Simulation summary

## YCo$_{2}$B$_{2}$ (space group Fddd, orthorhombic)
DFT-PBEsol results
DOS within ~0.2 eV of E$_{F}$: 0.461 states/eV per atom
isotropic shear modulus μ (Hill approximation): 59.50 GPa
aggregate Young's modulus Y (VRH): 161.5 GPa
Poisson's ratio from the Hill-averaged bulk and shear moduli: 0.357
polycrystalline P-wave velocity: 6.422 km/s
v$_{t}$ (polycrystal): 3.029 km/s

## Co$_{6}$IrGe$_{4}$ (space group P3m1, trigonal)
DFT-PBEsol results
calculated energy band gap: 0.0 eV

## In2SeS (space group P-3m1)
DFT (LDA) results
remark: without LO-TO splitting
ω$_{max}$(Γ): 281 cm-1

## HfZr5GaSb2 (space group Amm2), -2% biaxial strain in the (001) plane
DFT-r2SCAN results
DOS within ~0.2 eV of E$_{F}$: 0.323 states/eV per atom
strain energy E$_{s}$: 11.92 meV atom⁻¹
average in-plane stress (tensile positive): -4.449 GPa

## Ag$_{6}$Ge$_{2}$O$_{7}$ (space group P2$_{1}$, monoclinic)
DFT-PBEsol results
average volume per atom: 14 A^3/atom
measured: volume = 14.50 Å³/atom (diffraction)

## W$_{2}$Mo$_{2}$Ni (space group P1, triclinic), under biaxial strain of -0.75% in the (001) plane
EAM (force field) results
strain energy E$_{s}$: 2.168 meV atom⁻¹
average in-plane stress (tensile positive): -3.034 GPa

## Rb$_{2}$BaIrO$_{4}$ (space group P-4m2, tetragonal)
DFT-HSE06 results
net magnetization: 0.0 μB/atom

## La2OsRhSi4 (space group Amm2), +2% uniaxial strain along [100]
DFT-r2SCAN results
lattice constant a: 4.216 Å
unit-cell parameter b: 4.247 Å
lattice parameter c: 17.18 Å
density ρ: 7.376 g/cm3
average nearest-neighbor distance: 2.604 Å
shortest Os–neighbor distance in the first coordination shell: 2.396 Å

## SrCuO2 (space group Cmcm), at 15 GPa
DFT-r2SCAN results
lattice constant a: 3.307 Å
unit-cell parameter b: 15.94 Å
lattice parameter c: 3.827 Å
density ρ: 6.029 g/cm3
average nearest-neighbor distance: 2.002 Å
shortest Cu–neighbor distance in the first coordination shell: 1.863 Å
measured: SrCuO2 (Cmcm) at ambient pressure: density = 5.32 g/cm³ (single crystal, X-ray density); SrCuO2 (orthorhombic, zigzag Cu-O chains, Cmcm): a = 3.574, b = 16.332, c = 3.911 Å (powder X-ray diffraction, on the paper's own axes)

## Ti3W3C4 (space group P3m1)
optPBE-vdW results
DOS within ~0.2 eV of E$_{F}$: 0.730 states/eV per atom

## V$_{5}$B$_{6}$ (space group Cmmm, orthorhombic), under biaxial strain of +1.2% in the (001) plane
TM results
DOS within ~0.4 eV of E$_{F}$: 0.382 states/eV per atom

## Mn$_{2}$MoN (space group R-3m, rhombohedral)
DFT-r2SCAN results
remark: not the ground state; doubtful: it includes the strain energy of another functional's geometry
relative energy vs. the P-6m2 polymorph: -179.8 meV atom⁻¹

## hexagonal close-packed titanium, sheared by +2.25% between the [0001] and [11-20] axes
DFT-PBEsol results
remark: doubtful: the average over energy may be far from the value at the Fermi level itself, and can even change the other way
DOS within ~0.2 eV of E$_{F}$: 1.137 states/eV per atom

## monoclinic AgCNS, sheared by +2.25% between the [100] and [010] axes
CAM-B3LYP results
calculated energy band gap: 6.5 eV
measured: AgCNS (C2/c): band gap = 3.4 eV (powder, nanostructure, diffuse reflectance)

## tetragonal zircon bismuth vanadate, uniaxial strain ∥ [001]: +1.5%
DFT (LDA) results
calculated energy band gap: 2.3 eV

## Ni$_{8}$AuCuSn$_{2}$ (space group P3m1, trigonal)
DFT-PBEsol results
lattice constant a: 4.122 Å
lattice parameter c: 10.15 Å
density ρ: 10.76 g/cm3
average nearest-neighbor distance: 2.510 Å

## Fe$_{7}$Au$_{9}$ (space group I4/mmm, tetragonal)
DFT-r2SCAN results
remark: not the ground state
net magnetization: 0.2 μB/atom

## C18H12N6NiS4 (space group P-1), at 1 GPa
SevenNet-l3i5+D3(BJ) (machine-learned potential) results
average volume per atom: 11 A^3/atom
measured: C18H12N6NiS4 (P-1) at ambient pressure: volume = 12.39 Å³/atom (15 K, diffraction)

## BeSnPSb (space group Cc, monoclinic)
PBE0 results
calculated energy band gap: 1.3 eV

## TiNi$_{3}$Si$_{2}$ (space group P-6m2, hexagonal)
MACE-MPA-0 (machine-learned potential) results
C11: 0.08 GPa
C12: 456.8 GPa
C13: 52.39 GPa
C33: 335.2 GPa
C44: -6.86 GPa

## diiron carbide (Fe$_{2}$C) (space group I4/mcm, tetragonal)
DFT-PBEsol results
DOS within ~0.2 eV of E$_{F}$: 0.914 states/eV per atom
spin polarization P close to the Fermi level: -30.15 %
maximum site-projected spin moment: 1.636 μ_B
magnetocrystalline anisotropy K per atom (K > 0 for an easy axis): -0.010 meV atom⁻¹
K$_{u}$: -0.194 MJ/m³
M$_{orb}$ for the most magnetic atomic species: 0.026 μ_B

## Ca$_{2}$BiInS$_{5}$ (space group Cmc2$_{1}$, orthorhombic)
DFT-HSE06 results
calculated minimum direct band gap: 2.800 eV

## Ni5Sn (space group R32), no spin
AM05 results
DOS within ~0.4 eV of E$_{F}$: 1.524 states/eV per atom
total energy relative to the FM-initialised calculation: 0.00 meV per Ni atom

## indium monoselenide (InSe) (space group C2/m, monoclinic)
HSE06+D3 results
average volume per atom: 28 A^3/atom

## Li$_{2}$TaO$_{3}$ (space group C2/c, monoclinic)
DFT-PBEsol results
average volume per atom: 9 A^3/atom

## ordered Cd$_{0.125}$Zn$_{0.875}$O (space group P3m1, trigonal)
DFT-HSE06 results
lattice constant a: 3.291 Å
lattice parameter c: 21.40 Å
density ρ: 5.775 g/cm3
average nearest-neighbor distance: 1.993 Å
shortest Zn–neighbor distance in the first coordination shell: 1.971 Å
longest Zn–neighbour distance in the first coordination sphere: 1.999 Å

## Ge3SiC4 (space group P-6m2)
GLLB-SC results
CBM effective mass: 0.46 m_e

## ZrTaSnS$_{6}$ (space group Cm, monoclinic)
DFT-HSE06 results
calculated energy band gap: 0.0 eV

## ordered SnSe$_{1.25}$S$_{0.75}$ (space group Pm, monoclinic)
rVV10 results
bulk modulus B$_{0}$: 33 GPa

## Fe$_{2}$B$_{3}$ (space group Cmcm, orthorhombic)
r2SCAN+rVV10 results
DOS within ~0.2 eV of E$_{F}$: 0.455 states/eV per atom
spin polarization P close to the Fermi level: -14.31 %
maximum site-projected spin moment: 2.325 μ_B

## SrCo$_{6}$As$_{2}$ (space group P4/mmm, tetragonal)
PET-OMat-S (machine-learned potential) results
average volume per atom: 15 A^3/atom

## Nb$_{6}$MoPd (space group I4/mmm, tetragonal), under biaxial strain of -0.5% in the (110) plane
MACE-MPA-0 (machine-learned potential) results
strain energy E$_{s}$: 0.780 meV atom⁻¹
average in-plane stress (tensile positive): -1.444 GPa